{"compound": "Ta2B2O7(C2O4)", "space_group": "Cm", "method": "PBE", "E_f [eV/atom]": -2.18}
{"compound": "NiBi6Br", "space_group": "Cm, #8", "method": "r2SCAN+rVV10, from the Fermi surface", "⟨ωp⟩ [eV]": 2.24}
{"compound": "CdGeTe2", "space_group": "R-3m", "method": "HSE06+D3", "magnetic moment [μ_B/atom]": 0.00}
{"compound": "NaTcO3", "space_group": "Pm-3m, #221", "method": "r²SCAN", "transport spin polarisation Pt (negative for minority spin) [%]": 0.0, "lowest Drude plasma frequency in any crystal direction [eV]": 4.34, "ωp (maximum over directions) [eV]": 4.34, "bulk resistivity times mean free path, ρ0λ [10⁻¹⁶ Ω m²]": 12.4, "best-axis resistivity scaling figure of merit ρ0 × λ [10⁻¹⁶ Ω m²]": 12.4, "ρ0λ along the worst transport axis [10⁻¹⁶ Ω m²]": 12.4}
{"compound": "ScTe4", "space_group": "P4/mcc, #124", "method": "isotropic Eliashberg theory in PBEsol", "superconducting critical temperature Tc from the isotropic Eliashberg equations [K]": 0.3}
{"compound": "MgZr2Te", "space_group": "Fm-3m, #225", "method": "r2SCAN+rVV10", "magnetic moment [μ_B/atom]": 0.00}
{"compound": "GeH3AsO6", "space_group": "P63, #173", "method": "r2SCAN+rVV10", "magnetic moment [μ_B/atom]": 0.00}
{"compound": "LuIr3Be2", "space_group": "P6/mmm", "method": "a learned potential, which relaxed it where DFT didn't", "MLIP equilibrium volume V0 [Å^3/atom]": 13.97, "formation energy after relaxation with a machine-learned potential only [eV/atom]": -0.654, "ML-potential energy above competing phases at the potential's own optimised structure [meV atom⁻¹]": 64}
{"compound": "Ba2TiOF6", "space_group": "Cc, #9", "method": "PBEsol", "V/N [Å^3/atom]": 15.1, "experiment": "volume 15.49 Å³/atom (diffraction)"}
{"compound": "Li2PdPb", "space_group": "F-43m, #216", "method": "isotropic Eliashberg theory in PBEsol", "superconducting critical temperature Tc from the isotropic Eliashberg equations [K]": 0.4}
{"compound": "Ga4AlSbP4", "space_group": "Cm, #8", "method": "an optimally tuned hybrid (PBE-based, with a spin-orbit correction)", "computed band gap indirectness (E_dir − Eg) from the optimally tuned hybrid [eV]": 0.08}
{"compound": "Ga2Se2S", "space_group": "Imm2", "method": "HSE06", "computed minimum direct band gap [eV]": 2.48}
{"compound": "MgZrH4", "space_group": "P4/mmm, #123", "method": "r²SCAN", "V/N [Å^3/atom]": 8.8}
{"compound": "RbCu4Se3", "space_group": "P4/mmm, #123", "method": "r²SCAN", "Drude plasma frequency calculated with r2SCAN [eV]": 2.21, "electrical resistivity of a square nanowire 8 nm wide at room temperature (r2SCAN) [μΩ cm]": 96.8, "electrical resistivity due to phonon scattering at 77 K, calculated with Ziman's formula and the r2SCAN functional [μΩ cm]": 21.59, "phonon-limited temperature coefficient of resistivity α (r2SCAN, 300 K) [% per K]": 0.34, "Drude relaxation time at room temperature [fs]": 10.4, "resistivity anisotropy ρ_max/ρ_min (r2SCAN)": 6.23}
{"compound": "arsenic oxychloride", "space_group": "P21, #4", "method": "r²SCAN", "magnetic moment [μ_B/atom]": 0.00}
{"compound": "Ca2SnCl6", "space_group": "P-31m, #162", "method": "r2SCAN+rVV10", "magnetic moment [μ_B/atom]": 0.00}
{"compound": "yttrium sulfide fluoride", "space_group": "P-62m, #189", "method": "r²SCAN", "D_calc [g/cm3]": 4.72, "E_coh [eV/atom]": 5.96, "experiment": "YSF (hexagonal β, P63/mmc): density 3.93 g/cm³ (293 K, directly measured, not X-ray, direct density measurement)"}
{"compound": "NiSnS2Br2", "space_group": "R-3m, #166", "method": "r2SCAN+rVV10", "remark": "or more", "mh* along the heaviest direction [m_0]": 50}
{"compound": "K3SbO3", "space_group": "R3m", "method": "r2SCAN+rVV10", "V/N [Å^3/atom]": 20.0, "experiment": "K3SbO3 (P213): volume 20.81 Å³/atom (293 K, diffraction)"}
{"compound": "Ba3I5Cl", "space_group": "Amm2, #38", "method": "r2SCAN+rVV10", "low-frequency dielectric constant": 9.7}
{"compound": "LuNi2In7", "space_group": "I4/mmm, #139", "method": "r2SCAN, for the best-conducting or the mean polarisation", "lowest plasmon resonance energy (max-conductivity or avg. polarization) [eV]": 12.43}
{"compound": "NaAlSe2", "space_group": "I4/mcm, #140", "method": "r²SCAN", "V/N [Å^3/atom]": 23.1, "experiment": "NaAlSe2 (C2/c): volume 24.88 Å³/atom (diffraction)"}
{"compound": "TlSbSe2", "space_group": "Fd-3m, #227", "method": "r²SCAN", "V/N [Å^3/atom]": 28.5, "experiment": "TlSbSe2 (Cmmm): volume 28.21 Å³/atom (diffraction)"}
{"compound": "ScSbTe", "space_group": "P4/nmm", "method": "phonons alone in PBEsol, at 300 K", "electron λ_mfp(300 K) [nm]": 13.6}
{"compound": "LaMg2I7", "space_group": "P21/m, #11", "method": "derived from a calculation of effective masses (r2SCAN on HSE06+D3's structure, without spin-orbit coupling)", "lightest in-plane electron effective mass (r2SCAN) [m_0]": 0.83, "largest-to-smallest conduction-band effective mass ratio in the layer plane from r2SCAN": 5.0}
{"compound": "Ir2Te2BrCl", "space_group": "Pmm2, #25", "method": "r2SCAN+rVV10", "D_calc [g/cm3]": 8.55, "energy relative to the most stable decomposition products [meV atom⁻¹]": 48, "E_coh [eV/atom]": 4.21, "total DOS at the Fermi energy [per eV per atom]": 0.05}
{"compound": "cotunnite-type calcium hydride", "method": "r2SCAN+rVV10", "D_calc [g/cm3]": 2.00, "energy relative to the most stable decomposition products [meV atom⁻¹]": -365, "E_coh [eV/atom]": 2.99, "experiment": "density 1.9 g/cm³ (distorted PbCl2 type), cohesive energy 2.75 eV per atom"}
{"compound": "LiTi2TaS6", "space_group": "P-3m1", "method": "r2SCAN+rVV10", "D_calc [g/cm3]": 4.42, "energy relative to the most stable decomposition products [meV atom⁻¹]": 37, "E_coh [eV/atom]": 5.30, "total DOS at the Fermi energy [per eV per atom]": 0.49}
{"compound": "sodium beryllium phosphate", "space_group": "Pc, #7", "method": "r2SCAN+rVV10", "E_f [eV/atom]": -2.65}
{"compound": "Sr3Nb6Si4O26", "space_group": "Cm, #8", "method": "r²SCAN", "E_f [eV/atom]": -3.04}
{"compound": "Li2PdPt", "space_group": "Pnnm, #58", "method": "r2SCAN+rVV10, from the Fermi surface", "⟨ωp⟩ [eV]": 6.48}
{"compound": "rubidium hydrogen selenide", "space_group": "P21/m, #11", "method": "r2SCAN+rVV10", "magnetic moment [μ_B/atom]": 0.00}